Computed values

MgTa2O6 [P321] | r2SCAN | bulk modulus: 208 GPa; vs experiment: MgTa2O6 (P42/mnm): bulk modulus 205.8 GPa (powder, high-pressure synchrotron X-ray diffraction)
Ni4Au [I4/m] | r2SCAN | net magnetic moment: 0.58 μB/atom
Ni4Zn5 [I4/mmm] | r2SCAN | mean Bader basin volume (Ni): 12.0 Å³ | mean Bader basin volume (Zn): 11.8 Å³
Zr3C2Sb [P63/mmc] | r2SCAN | resistivity times mean free path along worst axis: 32.0 ×10⁻¹⁶ Ω m²
CsRbGa2Br8 [R-3] | r2SCAN+rVV10 | nearest neighbours (Ga–Br): 2.33 Å | nearest neighbours (Rb–Br): 3.44 Å | nearest neighbours (Cs–Br): 3.71 Å
C2H6CoO6 [P21/c] | HSE06 | sizes of the largest moments within atomic spheres (Co): 2.65 μB
Sc3AsTe2 [C2/m] | r2SCAN | unscreened plasma energy of free electrons: 3.13 eV | least unscreened plasma energy over polarisations: 2.51 eV | lowest plasmon: 17.19 eV | sunlight absorbed by an opaque piece: 61 % | daylight through a 10 nm film: 54 % | width of hyperbolic range: 0.23 eV
ScZr3Rh12 [P4/mmm] | r2SCAN | states at the Fermi level per eV per atom of its element (Sc 3d): 0.53 | states at the Fermi level per eV per atom of its element (Zr 4d): 0.60 | states at the Fermi level per eV per atom of its element (Rh 4d): 0.74
LiGa(BO3)(OH)·H2O [Cc] | r2SCAN+rVV10 | gap slope with pressure: 84.2 meV/GPa | calculated gap slope with log volume: -2.29 eV | calculated least direct gap slope with log volume: -1.80 eV | hydrostatic bulk modulus: 27.2 GPa
YMg3Cu8 [R3m] | r2SCAN | elastic constant (C11): 159 GPa | elastic constant (C12): 80.1 GPa | elastic constant (C13): 69.3 GPa | elastic constant (C33): 161 GPa | elastic constant (C44): 34.2 GPa | elastic constant (C14): -10.7 GPa
BaRh2InGa [P4/nmm] | r2SCAN | reflectance (450 nm): 55 % | reflectance (550 nm): 54 % | reflectance (633 nm): 58 % | reflectance (650 nm): 59 %
YCo3Sn2 [P6/mmm] | r2SCAN | states at Fermi level with spin-orbit coupling: 0.58 per eV per atom
Sc2TiAl [P4/mmm] | r2SCAN | quadrupole coupling size (Ti): 17.0 MHz | highest NQR line (Ti): 3.64 MHz | field gradient Vzz (Al): -0.22 ×10²¹ V/m² | field gradient's asymmetry (Al): 0.00 | quadrupole coupling size (Al): 0.769 MHz | highest NQR line (Al): 0.231 MHz
MgZnV2O6 [Cm] | r2SCAN+U | electrons per atom (filled shells, Zn 3d): 9.9 | band centre from the valence band top (filled shells, Zn 3d): -5.80 eV | electrons per atom (filled shells, V 3d): 3.0 | band centre from the valence band top (filled shells, V 3d): -3.78 eV | electrons per atom (filled shells, O 2p): 5.1 | band centre from the valence band top (filled shells, O 2p): -4.19 eV
C10H8N2O4S [P-1] | HSE06 | calculated band gap: 2.86 eV
MgSbF6 [R-3] | r2SCAN | electron density of states mass: 1.8 m_e | effective density of conduction states at 300 K: 5.9e+19 per cm³ | distance to the next conduction band of its spin: 4.84 eV | hole mass: 6.1 m_e | hole density of states mass: 6.4 m_e | effective density of valence states at 300 K: 4.1e+20 per cm³